Calculated properties

Fe2V3NiO8 (space group Cm); r²SCAN; largest local spin magnetic moment μ<sub>spin</sub> 3.910 Bohr magnetons
BaMnO<sub>3</sub> (barium manganite) (space group P6<sub>3</sub>cm), [0001] axis strained uniaxially by +1%; GGA-PBE; largest local spin magnetic moment μ<sub>spin</sub> 2.671 Bohr magnetons; vs lab value: BaMnO3 (P63cm): ordered moment = 1.31 μB (for Mn, at 1.7 K, by neutron diffraction, on a powder)
layered MnLi<sub>2</sub>O<sub>3</sub> (space group C2/m), 12 GPa; r²SCAN; largest local spin magnetic moment μ<sub>spin</sub> 2.690 Bohr magnetons; vs lab value: MnLi2O3 (C2/m): ordered moment = 2.29 μB (for Mn, roughly, at 10 K, by neutron diffraction, on a single crystal)
HfVO4 (space group P-4m2), at 20 GPa; LDA+U; largest local spin magnetic moment μ<sub>spin</sub> 0.862 Bohr magnetons
GdO (space group R3m); HSE; largest local spin magnetic moment μ<sub>spin</sub> 6.954 Bohr magnetons
MnZrO3 (space group R-3); WC; largest local spin magnetic moment μ<sub>spin</sub> 4.471 Bohr magnetons
MnTiCa<sub>2</sub>O<sub>6</sub> (space group Fm-3m), at the lattice parameters of Sr<sub>2</sub>TiMnO<sub>6</sub>; PBE+U; largest local spin magnetic moment μ<sub>spin</sub> 2.788 Bohr magnetons
V<sub>2</sub>ZnPb<sub>3</sub>O<sub>9</sub> (space group P-3m1); r²SCAN; largest local spin magnetic moment μ<sub>spin</sub> 0.000 Bohr magnetons
HfVTi2O8 (space group Cmmm), +0.8% uniaxial strain along [100]; vdW-DF-C09; largest local spin magnetic moment μ<sub>spin</sub> 0.828 Bohr magnetons
MnBaSb<sub>2</sub> (space group I4/mmm); GGA-PBE; largest local spin magnetic moment μ<sub>spin</sub> 3.631 Bohr magnetons; vs lab value: ordered moment = 3.95 μB (for Mn, at 4 K, by neutron diffraction, on a single crystal)
Al<sub>3</sub>Co<sub>4</sub>C<sub>2</sub> (space group P4/mmm); GGA-PBE; largest local spin magnetic moment μ<sub>spin</sub> 0.290 Bohr magnetons
NaFeO<sub>2</sub> (sodium ferrite) (space group C2/m), +1% (100) biaxial strain; GGA-PBE; largest local spin magnetic moment μ<sub>spin</sub> 3.822 Bohr magnetons; E(ε) − E(0) 1.202 meV per atom; ⟨σ<sub>∥</sub>⟩ (tension positive) 1.967 GPa; vs lab value: unstrained NaFeO2 (β, Pna21): ordered moment = 4.2 μB (for Fe, 290 K)
LaCeSb<sub>2</sub>Te<sub>2</sub> (space group P4mm); PBE+D3; largest local spin magnetic moment μ<sub>spin</sub> 0.575 Bohr magnetons
Cr<sub>8</sub>NiMg<sub>3</sub>O<sub>16</sub> (space group Cm); PBE+U; largest local spin magnetic moment μ<sub>spin</sub> 2.930 Bohr magnetons
MnMg<sub>3</sub>RbF<sub>9</sub> (space group P-6c2); PBE+U; largest local spin magnetic moment μ<sub>spin</sub> 4.690 Bohr magnetons
NiSnO<sub>3</sub> (nickel stannate) (space group R3c); r²SCAN; largest local spin magnetic moment μ<sub>spin</sub> 1.623 Bohr magnetons